WZr2C2 (R3m) by hybrid DFT (HSE06) -> average volume per atom 13.8 Å³ per atom
Nb3Ge5As (C2) by rev-vdW-DF2 -> average volume per atom 16.8 Å³ per atom
alpha-InCuSe2 by hybrid DFT (HSE06) -> average volume per atom 24.9 Å³ per atom [observed: volume = 24.24 Å³/atom (diffraction)]
TiSi2-type Al2Ru, uniaxial [010] strain of +1.5% by hybrid DFT (HSE06) -> average volume per atom 13.8 Å³ per atom
AlB4P4Sb (I-4) by DFT-PBEsol -> average volume per atom 14.2 Å³ per atom
gamma AlTi by WC -> average volume per atom 15.8 Å³ per atom
Hg4Pb2Se3S3 (P1), +2% equibiaxial strain in (001) by DFT (r2SCAN) -> average volume per atom 30.1 Å³ per atom
Mg2SiO4 (Cmc2_1), under an applied pressure of 10 GPa by rigid-ion Morse (force field) -> average volume per atom 8.7 Å³ per atom [observed: Mg2SiO4 (Pnma) at ambient pressure: volume = 10.34 Å³/atom (296 K, diffraction)]
ordered Sn0.0625Ge0.75Si0.1875 (P3m1) by DFT-PBEsol -> average volume per atom 22.9 Å³ per atom
GaNi2V (Fm-3m) by WC -> average volume per atom 11.9 Å³ per atom [observed: volume = 12.23 Å³/atom (diffraction)]
Zn5MgSe4Te2 (P31m) by r²SCAN+D3(BJ) -> average volume per atom 24.8 Å³ per atom
ordered Hf0.5Zr0.5O2 (P2_1/c) by PET-MAD-S 1.6 (machine-learned potential) -> average volume per atom 12.7 Å³ per atom